DFT results

Calculations on tin (Sn) [Imma] ((001) in-plane biaxial strain of -1.5%) with DFT (LDA) yield a volume per atom of 25.8 A^3/atom. In the lab, unstrained Sn (I41/amd) shows a volume of 27.06 Å³/atom (298 K, diffraction).
With DFT-PBEsol, we obtain for Cs2AuInBr6 [Fm-3m] (at p = 1.5 GPa) a volume per atom of 31.3 A^3/atom.
With DFT-PBEsol, we obtain for Hg2Re2O7 [Fd-3m] a volume per atom of 12.7 A^3/atom.
With PET-OMat-S+D3(BJ) (machine-learned potential), we obtain for Y4Sb2Se3 [P-43m] a volume per atom of 35.1 A^3/atom.
Calculations on cubic gallium antimonide with PW91 yield a volume per atom of 29.9 A^3/atom.
Calculations on MoAl3 [I4/mmm] with DFT-PBEsol yield a volume per atom of 14.8 A^3/atom. In experiments on MoAl3 (Cm), the volume is 15.11 Å³/atom (diffraction).
With GFN1-xTB (tight binding), we obtain for Al4As3Bi [P3m1] a volume per atom of 25.2 A^3/atom.
Calculations on BaCdF2Cl2 [R-3m] with DFT-PBEsol yield a volume per atom of 23.8 A^3/atom.
With DFT-PBE, we obtain for NiAs-type MoN [P63/mmc] (+4.5% uniaxial strain along [11-20]) a volume per atom of 10.4 A^3/atom. In the lab, unstrained MoN (P63mc) shows a volume of 10.01 Å³/atom (diffraction).
With PET-OMAD-S (machine-learned potential), we obtain for HfZr [P-6m2] (-1.5% biaxial strain in the (0001) plane) a volume per atom of 21.7 A^3/atom.
With PBE+U, we obtain for Ni3MoF12 [I4/mmm] a volume per atom of 15.2 A^3/atom.
With PET-OMat-S (machine-learned potential), we obtain for Zn2As3I [C2/c] a volume per atom of 24.4 A^3/atom.
With LAK, we obtain for TiW2NbC4 [Pmm2] (at 10 GPa) a volume per atom of 10.7 A^3/atom.
With DFT-PBEsol, we obtain for LaPdGa2 [Cmmm] (at p = 9 GPa) a volume per atom of 19.1 A^3/atom.
With PET-OMat-S (machine-learned potential), we obtain for Mg3P2 [Ia-3] a volume per atom of 21.9 A^3/atom. Measurements on it find a volume of 21.65 Å³/atom (diffraction).
Calculations on Ba2TiSnO6 [P4/mmm] (at p = 5 GPa) with rigid-ion Morse (force field) yield a volume per atom of 13.0 A^3/atom.
Calculations on SnGeSi2O8 [C2] with rigid-ion Morse (force field) yield a volume per atom of 19.5 A^3/atom.
Calculations on HfSnS3O [Cm] (uniaxially strained by +1.2% along [010]) with DFT-r2SCAN yield a volume per atom of 21.0 A^3/atom.
Calculations on MnCoSn4 [I422] ((110) in-plane biaxial strain of +2.25%) with MACE-MPA-0 (machine-learned potential) yield a volume per atom of 20.1 A^3/atom.
Calculations on lutetium trifluoride (LuF3) [P-3m1] (uniaxially strained by -3.6% along [0001]) with PBE+D3 yield a volume per atom of 13.8 A^3/atom.
With DFT-PBE, we obtain for ordered In0.25Ga0.75N [Amm2] ((010) in-plane biaxial strain of -1.5%) a volume per atom of 12.6 A^3/atom.
Calculations on α-quartz silicon dioxide [P3_221] with PBE+D3 yield a volume per atom of 12.5 A^3/atom. Measurements on it find a volume of 12.56 Å³/atom (298 K, diffraction).
With DFT-PBEsol, we obtain for In4Al2P3Sb3 [P3m1] a volume per atom of 28.1 A^3/atom.
With DFT-PBE, we obtain for MnCoNi6 [P4/mmm] (uniaxially strained by -1% along [001]) a volume per atom of 11.1 A^3/atom.
Calculations on zinc-blende cadmium telluride [F-43m] with DFT-r2SCAN yield a volume per atom of 34.9 A^3/atom. When it is measured, the volume is 34.01 Å³/atom (diffraction).
With DFT-PBE, we obtain for Fe2Pd7Cu19 [P4mm] a volume per atom of 12.9 A^3/atom.
With PET-OMat-S (machine-learned potential), we obtain for Sc2GaN3 [Immm] (+2.4% uniaxial strain along [100]) a volume per atom of 11.2 A^3/atom.
Calculations on Mo6Fe11B5 [C2/m] with DFT-PBE yield a volume per atom of 11.0 A^3/atom.
Calculations on GaSbP2 [P-4m2] with PBE+D3(BJ) yield a volume per atom of 24.4 A^3/atom.
With DFT-PBE, we obtain for MnFeCoNi [Amm2] a volume per atom of 11.9 A^3/atom.
With DFT-PBE, we obtain for Cd2SSe [C2/m] (+0.75% biaxial strain in the (100) plane) a volume per atom of 22.5 A^3/atom.
Calculations on ordered Si0.5Ge0.5 [P6_3/mmc] with GFN1-xTB (tight binding) yield a volume per atom of 18.6 A^3/atom.